PET-OMat-S (machine-learned potential) gives Pb₂SSe (P2/m, #10) a volume of 28.5 Å³ per atom. PBE+D3(BJ) predicts that HfTiCl8 (P2) has a volume of 25.9 Å³ per atom. PBEsol predicts that CoNi (R3̄m, #166) has a volume of 10.5 Å³ per atom. PET-MAD-S 1.6 (machine-learned potential) predicts that Au₄NI (I4̄m2, #119) has a volume of 20.0 Å³ per atom. PBE gives CoPdGeSi (P4mm) a volume of 13.7 Å³ per atom. PBE gives Ga3ScAl2N6 (P31m) a volume of 11.8 Å³ per atom. PBEsol predicts that AlB₂N₃ (P3m1, #156) has a volume of 7.4 Å³ per atom. PET-OMat-S (machine-learned potential) predicts that Pb₄SiGe₇ (P3m1, #156) has a volume of 29.8 Å³ per atom. MACE-MPA-0 (machine-learned potential) gives TiNbSi4 (F222) a volume of 14.5 Å³ per atom. PBEsol predicts that AlInN2 (P-4m2) has a volume of 12.8 Å³ per atom. PET-MAD-S 1.6+D3(BJ) (machine-learned potential) gives InAlGa₄As₆ (P3m1, #156) a volume of 23.4 Å³ per atom. rev-vdW-DF2 gives SnCdSSe (R3m, #160) a volume of 29.0 Å³ per atom. MACE-MPA-0 (machine-learned potential) gives SiGe₃O₈ (P1, #1) a volume of 19.2 Å³ per atom. In experiments on GeTe (Fm-3m), the volume is 26.81 Å³/atom (diffraction). PBE predicts that cubic GeTe has a volume of 26.9 Å³ per atom. MACE-MPA-0 (machine-learned potential) predicts that MnFeB₈ (P2/m, #10) has a volume of 7.1 Å³ per atom. MACE-MPA-0 (machine-learned potential) predicts that Sn2SiGeO8 (Cmmm) has a volume of 10.6 Å³ per atom. SevenNet-0 (machine-learned potential) predicts that PdPtGe₂ (Pmn2₁, #31) has a volume of 16.7 Å³ per atom. MACE-MPA-0 (machine-learned potential) gives Fe2Co2PtNi (Amm2) a volume of 12.3 Å³ per atom. PET-OMat-S (machine-learned potential) predicts that Sn₃SiGe (Pm, #6) has a volume of 30.5 Å³ per atom. PET-MAD-S 1.6 (machine-learned potential) gives GeCSi₆ (P4̄2m, #111) a volume of 17.5 Å³ per atom. PET-OMat-S (machine-learned potential) predicts that CsK3Li2La2Cl12 (P-4m2) has a volume of 30.6 Å³ per atom. PET-OMat-S (machine-learned potential) predicts that Zr₄Co₄Bi₃Sb (P4̄3m, #215) has a volume of 19.8 Å³ per atom. PET-MAD-S 1.6+D3(BJ) (machine-learned potential) predicts that Sc₅AlIn₂N₈ (P2, #3) has a volume of 11.1 Å³ per atom. Measurements on V (Im-3m) find a volume of 13.85 Å³/atom (300 K, diffraction). PET-MAD-S 1.6 (machine-learned potential) gives V (Im3̄m, #229) a volume of 13.5 Å³ per atom. CHGNet 0.3.0 (machine-learned potential) predicts that RhPt (R3̄m, #166) has a volume of 15.0 Å³ per atom. PET-OMat-S (machine-learned potential) gives RuIrSi₄ (R3̄m, #166) (remark: doubtful: it relaxed to a cell whose proportions differ from the given one's by over 8%) a volume of 15.5 Å³ per atom. PBEsol predicts that Sc₂TaNbO₈ (P1, #1) has a volume of 10.7 Å³ per atom. PBE gives CdZnO₂ (R3m, #160) a volume of 14.6 Å³ per atom. MACE-MPA-0 (machine-learned potential) predicts that SnZn₃O₄ (P3m1, #156) has a volume of 13.8 Å³ per atom. Experimentally, Si (Fd-3m) has a volume of 20.02 Å³/atom (diffraction). GFN1-xTB (tight binding) predicts that β-tin Si (I4₁/amd, #141) has a volume of 16.8 Å³ per atom. PBE gives Ir₃Te₅Se (Cm, #8) a volume of 23.8 Å³ per atom. PBEsol gives LiMoO₃ (R3̄c, #167) a volume of 10.3 Å³ per atom.